Computed values

1. MoRh [Cmmm], on the lattice of VRh: r²SCAN+D3(BJ) D(E) averaged from about 0.2 eV below to about 0.2 eV above EF 0.813 states/eV per atom, Fermi velocity averaged over the Fermi surface 3.793 10⁵ m/s
2. Zr₂N [P4₂/mnm], on the lattice of Ti2N: DFT (PBEsol) D(E) averaged from about 0.2 eV below to about 0.2 eV above EF 0.508 states/eV per atom
3. La₄CS₂ [Cmmm]: optB88-vdW D(E) averaged from about 0.2 eV below to about 0.2 eV above EF 0.711 states/eV per atom
4. OsOCl₂ [Immm]: r²SCAN+D3(BJ) D(E) averaged from about 0.2 eV below to about 0.2 eV above EF 0.217 states/eV per atom, Fermi velocity averaged over the Fermi surface 8.232 10⁵ m/s
5. ordered CaSnAs₀.₅P₀.₅ [P4mm]: mBEEF D(E) averaged from about 0.2 eV below to about 0.2 eV above EF 0.227 states/eV per atom
6. TaSiGe [P3₂12]: hybrid DFT (HSE06) D(E) averaged from about 0.2 eV below to about 0.2 eV above EF 0.284 states/eV per atom
7. Sn₃Si₂C₃ [Fmm2], on the lattice of Ge3Si2C3: TM D(E) averaged from about 0.2 eV below to about 0.2 eV above EF 0.123 states/eV per atom
8. FePd₅ [P6̄2m]: hybrid DFT (HSE06) D(E) averaged from about 0.2 eV below to about 0.2 eV above EF 0.368 states/eV per atom, near-EF spin polarization -35.64 %, maximum spin magnetic moment on a single atom 3.879 μB
9. MgNiCuZn [F4̄3m], at 7.5 GPa: WC D(E) averaged from about 0.2 eV below to about 0.2 eV above EF 0.393 states/eV per atom, Fermi velocity averaged over the Fermi surface 8.159 10⁵ m/s
10. PtAl₄Sn [P4/mmm], on the lattice of PtAl4Ge: HSE12s D(E) averaged from about 0.2 eV below to about 0.2 eV above EF 0.157 states/eV per atom
11. TiSi [P4/mmm]: MS2 (remark: doubtful) D(E) averaged from about 0.2 eV below to about 0.2 eV above EF 0.464 states/eV per atom
12. Sc3S [Cmcm]: DFT-LDA D(E) averaged from about 0.2 eV below to about 0.2 eV above EF 0.920 states/eV per atom
13. β-W: DFT (PBEsol) (remark: doubtful) D(E) averaged from about 0.2 eV below to about 0.2 eV above EF 0.363 states/eV per atom
14. Al₅P₃NSb [R3m]: DFT (r2SCAN) D(E) averaged from about 0.2 eV below to about 0.2 eV above EF 0.092 states/eV per atom
15. AuPd [Pmmn]: vdW-DF3-opt2 (remark: doubtful: the average over energy may be far from the value at the Fermi level itself, and can even change the other way) D(E) averaged from about 0.2 eV below to about 0.2 eV above EF 0.968 states/eV per atom, Fermi velocity averaged over the Fermi surface 3.154 10⁵ m/s
16. B20 MnSi [P2₁3]: DFT-LDA D(E) averaged from about 0.2 eV below to about 0.2 eV above EF 0.945 states/eV per atom, near-EF spin polarization -7.50 %, maximum spin magnetic moment on a single atom 0.628 μB [expt.: ordered moment 0.4 μB (cubic B20, for Mn, 0 K)]
17. L12 TiAl₃ [Pm3̄m], -0.5% uniaxial strain along [110]: GW (G0W0 from PBE) D(E) averaged from about 0.2 eV below to about 0.2 eV above EF 0.616 states/eV per atom, Fermi velocity averaged over the Fermi surface 5.281 10⁵ m/s
18. SrCu₃Zn₂ [P6/mmm], on the lattice of SrRh3Zn2: DFT (PBEsol) D(E) averaged from about 0.2 eV below to about 0.2 eV above EF 0.358 states/eV per atom, Drude ħω_p (rms average over x, y and z) 6.464 eV, intraband plasma frequency ωp (E ∥ ab) 5.353 eV, ωp ∥ c 8.248 eV, (ρλ)_avg over directions 10.93 10⁻¹⁶ Ω m², ρ0λ within the basal plane 14.81 10⁻¹⁶ Ω m²
19. Ba₂LiAuAs₂ [P6̄m2], +2% biaxial strain in the (10-10) plane: DFT (r2SCAN) D(E) averaged from about 0.2 eV below to about 0.2 eV above EF 0.021 states/eV per atom, E_strain 6.237 meV per atom, direction-averaged in-plane stress σip (positive for tension) 1.780 GPa
20. CaPdNiP₂ [I4̄m2], +1.2% uniaxial strain along [001]: DFT (PBEsol) D(E) averaged from about 0.2 eV below to about 0.2 eV above EF 0.432 states/eV per atom, E_strain 1.201 meV per atom, longitudinal stress in uniaxial tension (+) or compression (−) 1.996 GPa
21. karelianite (V₂O₃), +2% biaxial strain in the (11-20) plane, other dimensions held: optB88-vdW D(E) averaged from about 0.2 eV below to about 0.2 eV above EF 0.312 states/eV per atom, near-EF spin polarization 31.61 %, maximum spin magnetic moment on a single atom 1.048 μB [expt.: unstrained V2O3 (R-3c): ordered moment 1.2 μB (for V)]
22. Y₂Co₂RhSn [C2/m], on the lattice of Y2Co2RhGe: hybrid DFT (HSE06) D(E) averaged from about 0.2 eV below to about 0.2 eV above EF 0.516 states/eV per atom
23. Mo [Cccm]: DFT (PBEsol) D(E) averaged from about 0.2 eV below to about 0.2 eV above EF 1.083 states/eV per atom
24. Ta₂CN [P3m1], -3% biaxial strain in the (0001) plane: hybrid DFT (HSE06) D(E) averaged from about 0.2 eV below to about 0.2 eV above EF 0.439 states/eV per atom, Fermi velocity averaged over the Fermi surface 4.513 10⁵ m/s, E_strain 26.26 meV per atom, direction-averaged in-plane stress σip (positive for tension) -10.86 GPa
25. MgZr₄InC₂ [P6̄m2]: r²SCAN+rVV10 D(E) averaged from about 0.2 eV below to about 0.2 eV above EF 0.542 states/eV per atom
26. L21 NbRu₂Al, +0.5% uniaxial strain along [111]: MS1 D(E) averaged from about 0.2 eV below to about 0.2 eV above EF 0.040 states/eV per atom, E_strain 0.346 meV per atom, longitudinal stress in uniaxial tension (+) or compression (−) 1.724 GPa
27. Au3Cu5 [Cmmm]: BEEF-vdW D(E) averaged from about 0.2 eV below to about 0.2 eV above EF 0.311 states/eV per atom
28. Ti₃WPd₂ [Cmmm]: HSE12s+SOC D(E) averaged from about 0.2 eV below to about 0.2 eV above EF 0.731 states/eV per atom
29. ScNi₂P₂ [I4/mmm]: optPBE-vdW D(E) averaged from about 0.2 eV below to about 0.2 eV above EF 0.323 states/eV per atom
30. Be2PbS3 [P-3m1]: DFT-LDA D(E) averaged from about 0.2 eV below to about 0.2 eV above EF 0.103 states/eV per atom
31. HfNb₂Mo₃ [Cmmm], on the lattice of TaNb2Mo3: LDA (VWN) D(E) averaged from about 0.2 eV below to about 0.2 eV above EF 0.891 states/eV per atom
32. L12 PtPd₃, -2% biaxial strain in the (001) plane: optB86b-vdW D(E) averaged from about 0.2 eV below to about 0.2 eV above EF 1.882 states/eV per atom, E_strain 7.731 meV per atom, direction-averaged in-plane stress σip (positive for tension) -4.282 GPa